Calculated properties

formula; symmetry; system; theory; remark; result; measured
LiVO3; C2/c; -; PBE+U; -; "a 10.39 Å; unit-cell parameter b 8.554 Å; c 5.959 Å; β angle of the conventional unit cell 111.1 deg"; a = 10.155, b = 8.421, c = 5.881 Å (powder XRD, on the paper's own axes)
CeNi4Sn; Cmmm; -; MACE-MPA-0 (machine-learned potential); -; lowest optical-branch frequency at the BZ center (negative for an imaginary mode) 60.27 cm-1; -
Sn4Ge4SeTe7; Cm; (100) plane strained biaxially by -1.5%; GGA-PBEsol; -; volume 28 Å^3/atom; -
MgZnO2; R-3m; (0001) plane strained biaxially by -0.8%; revPBE; -; theoretical band-gap energy 2.4 eV; Mg0.5Zn0.5O (alloy): band gap = 4.5 eV (film, metastable solid solution)
Hf2SnSiO8; I-4m2; (100) plane strained biaxially by +4.5%; GGA-PBEsol; without LO-TO splitting; highest optical phonon frequency at Γ 859 cm-1; -
AgZn2GaO4; P2/m; 4 GPa; GGA-PBEsol; -; volume 11 Å^3/atom; -
Zr2Fe; I4/mcm; uniaxially strained by +1.5% along [100], zero transverse strain; DFT-LDA; -; electronic density of states near the Fermi level (within about 0.2 eV) 1.043 states/eV per atom; -
Cd2ZnTe3; Imm2; +1.5% uniaxial strain along [001]; bond-order (force field); -; volume 32 Å^3/atom; -